Computed values

In3AlAs2Sb2 (space group No. 35), -1% uniaxial strain along [010]
functional: hybrid DFT (HSE06)
calculated band gap: 0.58 eV

Zr2SnS6 (space group No. 12)
functional: r²SCAN+rVV10
mean distance from Zr to its 6 nearest neighbours: 2.571 Å

Sr4SeS3 (space group No. 221)
functional: DFT (r2SCAN)
hole mass (harmonic mean over directions): 0.527 m_e
highest zone-centre vibration of the computed cell: 204.0 cm⁻¹
energy of mixing from SrS and SrSe in the Fm-3m structure: 10.94 meV/atom

Ca2ScTaO6 (space group No. 87)
functional: HSE06+BSE
binding energy of the lowest direct exciton: 0.422 eV
refractive index at 589 nm with excitons: 2.193

Ga2AlP2As (space group No. 8)
functional: SevenNet-l3i5+D3(BJ) (machine-learned potential)
volume: 20.9 Å³ per atom

Cd3HgSb4As4 (space group No. 160), +1.5% biaxial strain in the (0001) plane
functional: DFT-PBEsol
lowest optical phonon at the zone centre (negative if imaginary): 30.91 cm⁻¹

Zr3MoAu2 (space group No. 123)
functional: PET-OMat-S (machine-learned potential)
shear modulus (Hill average): 35.76 GPa
Young's modulus (Hill average): 98.36 GPa
elastic constant C11: 178.9 GPa
elastic constant C12: 111.2 GPa
elastic constant C13: 109.4 GPa
elastic constant C33: 166.8 GPa

Ta5Fe (space group No. 123), +2.4% biaxial strain in the (100) plane, other dimensions held
functional: EAM (force field)
remark: without LO-TO splitting
highest zone-center phonon: 192 cm⁻¹

Ag3PS4 (space group No. 31), +1.5% biaxial strain in the (001) plane
functional: DFT (LDA)
calculated smallest direct gap: 1.211 eV
measured: unstrained Ag3PS4 (Pmn21): band gap 2.43 eV (powder, diffuse reflectance)

La3Te2O (space group No. 12)
functional: r²SCAN+rVV10
volume: 27.2 Å³ per atom

Al5P2As3 (space group No. 119), -1% biaxial strain in the (110) plane
functional: GFN1-xTB (tight binding)
volume: 21.3 Å³ per atom

Cd2ZnSeTeS (space group No. 9)
functional: PET-MAD-S 1.6 (machine-learned potential)
transverse speed of sound in a polycrystal: 1.844 km/s
elastic Debye temperature: 204.8 K